formula; symmetry; case; measured; method; remark; result
Pb2CdS2Se; Imm2; -; -; optB86b-vdW; -; CBM effective mass 0.18 m0
ordered Ge₀.₅Si₀.₅O₂; #65; -; -; MACE-MPA-0 (machine-learned potential); -; formation energy from the elements -2.27 eV/atom
AuAgF6; P312; -; -; DFT-LDA; -; volume per atom 13.3 Å³ per atom
Ti₂ZrRuN₄; #187; at 6 GPa; -; HSE12; -; volume per atom 10.1 Å³ per atom
delta-WN; -; +4.5% shear, axes [0001] and [11̄00]; -; optB88-vdW; -; "density of states within about 0.2 eV of the Fermi energy 0.545 states/eV per atom; Fermi velocity averaged over the Fermi surface 6.525 10⁵ m/s; total energy per atom referenced to zero strain 6.631 meV/atom; σ_shear 4.483 GPa"
Lu₂ZnNi₂; #71; -; -; HISS; -; density of states within about 0.2 eV of the Fermi energy 0.432 states/eV per atom
HfTa₂VC₃; #160; -; -; SevenNet-l3i5 (machine-learned potential); -; volume per atom 12.4 Å³ per atom
Nb₃Al₂Mo₄; #164; uniaxial strain ε = -4.5% along [11̄00]; -; r2SCAN+rVV10; -; density of states within about 0.2 eV of the Fermi energy 0.570 states/eV per atom
C₁₀H₁₄O₄Pt; #2; at 6 GPa; C10H14O4Pt (P-1) at ambient pressure: volume = 9.54 Å³/atom (200 K, diffraction); rVV10; -; volume per atom 7.4 Å³ per atom
ordered Ga₀.₅Al₀.₅P₀.₅As₀.₅; #25; +0.75% biaxial strain parallel to (100); -; GGA-PBEsol; -; "lowest optical-branch frequency at the BZ center (negative for an imaginary mode) 94.76 1/cm; average electronic part of the relative permittivity 10.53; zero-frequency electronic refractive index (directional average) 3.245"
AuCl₃; #14; -1% biaxial strain parallel to (001); -; GW (G0W0 from r2SCAN); -; calculated direct band gap 3.677 eV
BaZnBiSb; #139; -; -; PET-OMat-S (machine-learned potential); -; bulk elastic modulus 33 GPa
C₄H₄N₈; #14; at 4 GPa; -; r2SCAN+D3(BJ); -; CBM effective mass 1.33 m0
Cd₅Pb₂Se₇; #160; -; -; GGA-PBEsol; -; formation energy from the elements -0.46 eV/atom
SrZrTeO6; P312; -; -; r²SCAN; -; "elastic constant C13 52.48 GPa; elastic constant C33 95.25 GPa; elastic constant C44 40.00 GPa; ν_H 0.298; polycrystalline P-wave velocity 5.581 km s⁻¹; S-wave velocity of the polycrystalline material 2.991 km s⁻¹"
Pt₆AgAu; #123; +1.5% biaxial strain parallel to (001); -; r2SCAN-L; doubtful; total energy per atom referenced to zero strain 3.700 meV/atom
Sn; #166; -; -; BEEF-vdW; -; "density of states within about 0.2 eV of the Fermi energy 0.577 states/eV per atom; Fermi velocity averaged over the Fermi surface 11.86 10⁵ m/s"
TaNb₂MoAs₄; #25; -; -; PET-OMAD-S (machine-learned potential); -; volume per atom 16.8 Å³ per atom
CrPt₆In; #123; -; -; DFT-LDA; -; magnetic moment 0.28 Bohr magnetons per atom
C₁₆H₄Br₄N₄; #2; +3.6% biaxial strain parallel to (100); -; vdW-DF2; -; orientationally averaged effective hole mass (harmonic average) 2.381 m0
TiAu4Zn3; I4/mmm; -; -; SevenNet-l3i5 (machine-learned potential); -; formation energy from the elements -0.26 eV/atom
Ga₂AlB₂P₅; #160; R3m-ordered, unlike-pair fraction 43%; -; PET-OMAD-S (machine-learned potential); -; volume per atom 16.6 Å³ per atom
TiCo2Al2; R3m; -3% uniaxial strain along [0001], other dimensions held; -; EAM (force field); doubtful: it relaxed to a cell whose proportions differ from the given one's by over 8%; "total energy per atom referenced to zero strain 7.891 meV/atom; applied uniaxial stress (σ > 0 for tension) -5.960 GPa"
FeIr₈; #139; +2% biaxial strain parallel to (001); -; SevenNet-0 (machine-learned potential); -; "total energy per atom referenced to zero strain 7.155 meV/atom; average in-plane normal stress (+ tensile, − compressive) 3.814 GPa"